{"formula": "Cu2SrSnSe4", "sg": "I-42m", "xc": "B3PW91", "remark": "doubtful: it relaxed to a cell whose proportions differ from the given one's by over 8%", "calculated band gap [eV]": 1.72}
{"formula": "potassium niobium oxide (KNbO3)", "sg": "Amm2, orthorhombic", "case": "under 2.5 GPa pressure", "xc": "HSE06", "calculated band gap [eV]": 3.46}
{"formula": "Mn2Pt3Pd3", "sg": "P1", "xc": "r²SCAN", "calculated band gap [eV]": 0.00}
{"formula": "AgCuZnSnSe4", "sg": "C2", "case": "I-4 order", "xc": "LDA", "calculated band gap [eV]": 0.00, "lab value": "AgCuZnSnSe4 (alloy, I-4): band gap = 1.12 eV (film)"}
{"formula": "zinc vanadium oxide (ZnV2O4)", "sg": "R3m, rhombohedral", "case": "ferromagnetic", "xc": "PBEsol", "calculated band gap [eV]": 0.00}
{"formula": "Cs2SnGeI6", "sg": "R3m", "case": "+2% uniaxial strain along [11-20]", "xc": "PBEsol", "calculated band gap [eV]": 0.21, "lab value": "Cs2SnGeI6 (alloy, R3m): band gap = 1.5 eV (film, optical absorption)"}
{"formula": "Mn3Fe2Ni2 intermetallic", "sg": "Imm2, orthorhombic", "case": "under 10 GPa pressure", "xc": "HSE06", "calculated band gap [eV]": 0.00}
{"formula": "ordered Sr0.5Ca0.5PdAl3", "sg": "Amm2, orthorhombic", "xc": "r2SCAN+rVV10", "calculated band gap [eV]": 0.00}